[r²SCAN] tantalum dihydride, (111) film, ca. 10 Å thick, outermost hydrogen exchanged for oxygen: work function = 4.87 eV
[HSE06] trigonal LaCuGa (P31m, #157), Pd(Cu) center (next to 3 Ga and 6 La), on 1 of 18 sublattice sites: density of states within about 0.4 eV of the Fermi level = 0.465 states/eV per atom
[PET-OMat-S (machine-learned potential)] tetragonal LiCd₂InTe₄ (I4̄2m, #121), Mg(In) center, on 1 of 4 sublattice sites: substitution energy = -0.45 eV
[TM] monoclinic Zr₂TaS₆ (C2/m, #12) (remark: doubtful: it includes the strain energy of another functional's geometry): energy of formation = -1.45 eV per atom
[r2SCAN+SOC] orthorhombic MgIrP (Pnma, #62), Hᵢ⁰ center, 24 atoms/cell: density of states within about 0.4 eV of the Fermi level = 0.313 states/eV per atom
[LDA] rhombohedral BaCaCuAl (R3m, #160), Ni(Al) center, on 1 of 7 sublattice sites (remark: doubtful: it includes the strain energy of another functional's geometry): substitution energy = 0.40 eV
[r2SCAN+SOC] monoclinic Pb₂HgS₃ (C2/m, #12) (remark: doubtful): hole mass (harmonic mean over directions) = 0.392 m_e
[PBEsol] rhombohedral nickel carbide: volume = 9.5 Å³ per atom
[r2SCAN+SOC] hexagonal La₂Pd₃Zn₆(101̄0) surface (P6̄2m, #189), t_film = 19.8 Å (remark: doubtful: it includes the strain energy of another functional's geometry): surface energy = 1.12 J/m²
[HSE06] NiAs-type AuSn, W(Au) center, on 1 of 16 sublattice sites: substitution energy = 2.69 eV
[r2SCAN+D3(BJ)-ATM] trigonal Ga₃NPAs (P3m1, #156), Hᵢ⁰ center, 48-atom supercell, referenced to the pure elements: defect formation energy = -0.16 eV
[r2SCAN+D3(BJ)] rhombohedral Zn₂In₂S₅ (R3m, #160): volume = 21.7 Å³ per atom [measured: volume 22.00 Å³/atom (diffraction)]